DFT results

Crystal; Symmetry; System; experimental value; Theory; Remark; Result
RuRhCoAl3; Amm2; (010) surface, 4.1 Å film; -; DFT (LDA); -; density of states N(E) averaged over approximately E_F ± 0.2 eV 1.125 states/eV per atom
(10-10)-oriented TaW2 surface; P-3m1; 15.8 Å film; -; DFT-PBEsol; -; density of states N(E) averaged over approximately E_F ± 0.2 eV 0.703 states/eV per atom
(11-20)-oriented NiCoAs2 surface; P-3m1; 7.2 Å film; -; DFT-PBEsol; -; density of states N(E) averaged over approximately E_F ± 0.2 eV 0.629 states/eV per atom
(100)-oriented CoFeCeP2 surface; I-4m2; 5.6 Å film; -; DFT-PBE; doubtful; density of states N(E) averaged over approximately E_F ± 0.2 eV 1.722 states/eV per atom
(0001)-oriented rhombohedral antimony surface; -; 7.4 Å film; -; DFT (LDA); doubtful; density of states N(E) averaged over approximately E_F ± 0.2 eV 0.089 states/eV per atom
WTaGe2Si2; -; (100) film, about 8 Å thick (on the ordered crystal's own axes), with Pt for the outermost Ge; -; PW91; -; density of states N(E) averaged over approximately E_F ± 0.2 eV 0.671 states/eV per atom
InB2P3; Imm2; -; -; DFT-PBEsol; -; density of states N(E) averaged over approximately E_F ± 0.2 eV 0.057 states/eV per atom
(010)-oriented NiYC2 surface; Amm2; 4.5 Å film; -; DFT-PBEsol; -; density of states N(E) averaged over approximately E_F ± 0.2 eV 0.723 states/eV per atom
(10-10)-oriented NbVC2 surface; R-3m; 4.4 Å film; -; DFT-PBEsol; -; density of states N(E) averaged over approximately E_F ± 0.2 eV 0.536 states/eV per atom
CuZn; R-3m; (10-10) surface, 5.3 Å film; -; WC; doubtful; density of states N(E) averaged over approximately E_F ± 0.2 eV 0.339 states/eV per atom
hcp Re; P63/mmc; -; -; DFT-PBE; -; density of states N(E) averaged over approximately E_F ± 0.2 eV 0.807 states/eV per atom
MoW; Cmmm; -; -; DFT-PBEsol; -; density of states N(E) averaged over approximately E_F ± 0.2 eV 0.545 states/eV per atom
Ta2CuAl; Pmmm; (110) surface, 6.9 Å film; -; DFT-PBEsol; -; density of states N(E) averaged over approximately E_F ± 0.2 eV 0.895 states/eV per atom
(100)-oriented SnSi2 surface; I4/mmm; 8.3 Å film; -; DFT-PBEsol; doubtful; density of states N(E) averaged over approximately E_F ± 0.2 eV 0.535 states/eV per atom
(110)-oriented indium surface; Im-3m; 7.9 Å film; -; DFT (LDA); doubtful; density of states N(E) averaged over approximately E_F ± 0.2 eV 0.442 states/eV per atom
Ta4ZrC5; C2/m; -; "Ta0.8Zr0.2C (alloy, Fm-3m): Young's modulus 520 GPa (nanoindentation); Ta4ZrC5 (Fm-3m): shear modulus 178 GPa (298 K, about 91% dense), Poisson's ratio 0.212 (298 K, about 89% dense)"; DFT-PBEsol; -; "density of states N(E) averaged over approximately E_F ± 0.2 eV 0.284 states/eV per atom; G_VRH 224.9 GPa; E_Hill 547.1 GPa; Poisson's ratio (Hill) 0.216; polycrystalline longitudinal sound velocity 6.932 km s⁻¹; polycrystalline transverse sound velocity 4.171 km s⁻¹"
cupric oxide; P42/mmc; -; -; PW91; -; "density of states N(E) averaged over approximately E_F ± 0.2 eV 0.564 states/eV per atom; ⟨v_F⟩ 2.918 10⁵ m/s"
(110)-oriented BiInIr surface; F-43m; 4.6 Å film; -; PW91; -; density of states N(E) averaged over approximately E_F ± 0.2 eV 0.636 states/eV per atom
(101)-oriented Sr-122 surface; I4/mmm; 11.3 Å film; -; DFT (r2SCAN); doubtful; density of states N(E) averaged over approximately E_F ± 0.2 eV 0.924 states/eV per atom
titanium(III) oxyfluoride; R-3m; -; -; DFT-PBEsol; -; "density of states N(E) averaged over approximately E_F ± 0.2 eV 0.723 states/eV per atom; DOS spin polarization near E_F 95.16 %; largest local magnetic moment (spin contribution) 0.904 μB"
BiTl2K; Fm-3m; -; -; revPBE; doubtful; density of states N(E) averaged over approximately E_F ± 0.2 eV 0.133 states/eV per atom
(100)-oriented Al5Co2 surface; C2/m; 12.6 Å film; -; DFT-PBE; -; density of states N(E) averaged over approximately E_F ± 0.2 eV 0.471 states/eV per atom
(001)-oriented alpha-VSr2O4 surface; I4/mmm; 12.8 Å film; -; DFT-PBE; -; "density of states N(E) averaged over approximately E_F ± 0.2 eV 0.374 states/eV per atom; DOS spin polarization near E_F 84.36 %; largest local magnetic moment (spin contribution) 0.731 μB"
(101)-oriented dizirconium silicide surface; I4/mcm; 10.3 Å film; -; vdW-DF-cx; -; density of states N(E) averaged over approximately E_F ± 0.2 eV 0.768 states/eV per atom
(001)-oriented Mo3W4 surface; I4/mmm; 11.0 Å film; -; DFT (r2SCAN); doubtful; density of states N(E) averaged over approximately E_F ± 0.2 eV 0.844 states/eV per atom
CoNiSi4; -; (100) film, about 8 Å thick ({110} on the underlying cubic axes), with Ru for the outermost Co; -; DFT (LDA); -; density of states N(E) averaged over approximately E_F ± 0.2 eV 0.452 states/eV per atom
TaNbAsP; Imm2; (010) surface, 6.9 Å film; -; DFT-PBE; -; density of states N(E) averaged over approximately E_F ± 0.2 eV 0.527 states/eV per atom
(110)-oriented Ru2NbTi surface; P4/mmm; 6.6 Å film; -; DFT-PBE; doubtful; density of states N(E) averaged over approximately E_F ± 0.2 eV 0.808 states/eV per atom
TiMoSi2; Pmn21; (100) surface, 7.9 Å film; -; DFT (r2SCAN); -; density of states N(E) averaged over approximately E_F ± 0.2 eV 0.657 states/eV per atom
NbWS4; Pm; sheet, 4 layers; -; DFT (r2SCAN); -; density of states N(E) averaged over approximately E_F ± 0.2 eV 0.436 states/eV per atom
(100)-oriented MoWN2 surface; Imm2; 7.1 Å film; -; DFT-PBEsol; -; density of states N(E) averaged over approximately E_F ± 0.2 eV 0.640 states/eV per atom
(100)-oriented WTaGe4 surface; Cmmm; 9.4 Å film; -; DFT-PBEsol; -; density of states N(E) averaged over approximately E_F ± 0.2 eV 0.635 states/eV per atom